Formula	Space group	Case	Theory	Calculated smallest direct gap [eV]	observed
Hf1 O8 Zr3	#38	-	DFT-PBE	4.205	-
chalcopyrite AgAlSe2	I-42d	on the lattice of AgGaSe2	DFT-HSE06	2.119	unstrained AgAlSe2 (I-42d): band gap = 2.7 eV (powder, diffuse reflectance)
Ba1 N8 Si6	#44	+3.6% shear, axes [001] and [010]	DFT-r2SCAN	4.168	-
Bi2 Ge1 S2 Te2	-	atomically thin sheet, +3.2% in-plane uniaxial strain perpendicular to the shortest lattice vector	DFT-PBE	0.943	-